* orthorhombic Ga₂In₃As₅ (#44): PBEsol (remark: doubtful) shear modulus (Hill average) 31.49 GPa, Young's modulus (Hill average) 80.43 GPa, Poisson's ratio (Hill average) 0.277, Vickers hardness (empirical estimate) 4.755 GPa, longitudinal speed of sound in a polycrystal 4.305 km/s, transverse speed of sound in a polycrystal 2.390 km/s
* TiSnO4 (I-4m2): r2SCAN shear modulus (Hill average) 51.32 GPa, Young's modulus (Hill average) 141.1 GPa, energy of mixing from SnO2 and TiO2 in the I41/amd structure 38.64 meV/atom, Poisson's ratio (Hill average) 0.374, longitudinal speed of sound in a polycrystal 7.104 km/s, transverse speed of sound in a polycrystal 3.185 km/s
* C (Fd-3m): PET-OMat-S (machine-learned potential) shear modulus (Hill average) 493.2 GPa, Young's modulus (Hill average) 1066 GPa, elastic constant C11 1000 GPa, elastic constant C12 136.3 GPa, elastic constant C44 538.8 GPa, Poisson's ratio (Hill average) 0.081; vs observed: shear modulus 534 GPa, Young's modulus 1200 GPa (diamond, 298 K), C11 1076 GPa (diamond, single crystal, 298 K, adiabatic), C12 125 GPa (cubic, single crystal), C44 576 GPa (cubic, single crystal), Poisson's ratio 0.07 (diamond, indenter)
* orthorhombic NbTa₂VO₈ (#35): CHGNet 0.3.0 (machine-learned potential) shear modulus (Hill average) 45.53 GPa, Young's modulus (Hill average) 125.2 GPa, Poisson's ratio (Hill average) 0.375, longitudinal speed of sound in a polycrystal 5.599 km/s, transverse speed of sound in a polycrystal 2.507 km/s, elastic Debye temperature 366.7 K
* trigonal NiFeSe₂ (#164): MACE-MPA-0 (machine-learned potential) shear modulus (Hill average) 19.38 GPa, Young's modulus (Hill average) 52.70 GPa, elastic constant C11 100.0 GPa, elastic constant C12 63.27 GPa, elastic constant C13 37.19 GPa, elastic constant C33 93.66 GPa
* SnSiC2 (R3m): PBE shear modulus (Hill average) 114.0 GPa, Young's modulus (Hill average) 275.7 GPa, elastic constant C11 323.4 GPa, elastic constant C12 79.88 GPa, elastic constant C13 58.38 GPa, elastic constant C33 382.7 GPa
* RuRh2CoAl4 (P4mm): PET-OMat-S (machine-learned potential) shear modulus (Hill average) 107.3 GPa, Young's modulus (Hill average) 270.0 GPa, elastic constant C11 311.1 GPa, elastic constant C12 119.9 GPa, elastic constant C13 120.0 GPa, elastic constant C33 330.5 GPa
* monoclinic NbTaZrN₃ (#8): MACE-MPA-0 (machine-learned potential) shear modulus (Hill average) 158.2 GPa, Young's modulus (Hill average) 405.6 GPa, highest zone-centre vibration of the computed cell 627.6 cm⁻¹, Poisson's ratio (Hill average) 0.282, longitudinal speed of sound in a polycrystal 7.209 km/s, transverse speed of sound in a polycrystal 3.972 km/s
* cubic SnZn₃Te₄ (#221): PBEsol shear modulus (Hill average) 29.61 GPa, Young's modulus (Hill average) 76.12 GPa, Poisson's ratio (Hill average) 0.285, longitudinal speed of sound in a polycrystal 3.778 km/s, transverse speed of sound in a polycrystal 2.071 km/s, elastic Debye temperature 235.7 K
* monoclinic PtTi₃Si₄ (#6): PET-MAD-S 1.6 (machine-learned potential) shear modulus (Hill average) 34.19 GPa, Young's modulus (Hill average) 93.91 GPa
* monoclinic Ga₄Al₂P₃As₃ (#8): GFN1-xTB (tight binding) shear modulus (Hill average) 32.55 GPa, Young's modulus (Hill average) 82.57 GPa, highest zone-centre vibration of the computed cell 386.8 cm⁻¹, energy of mixing from Ga2PAs and Al2PAs in the P3m1 structure -34.41 meV/atom, Poisson's ratio (Hill average) 0.269, Vickers hardness (empirical estimate) 4.914 GPa
* orthorhombic HgZn₂MgSe₄ (#25): MACE-MPA-0 (machine-learned potential) shear modulus (Hill average) 18.63 GPa, Young's modulus (Hill average) 49.53 GPa, highest zone-centre vibration of the computed cell 279.8 cm⁻¹, Poisson's ratio (Hill average) 0.330, longitudinal speed of sound in a polycrystal 3.714 km/s, transverse speed of sound in a polycrystal 1.873 km/s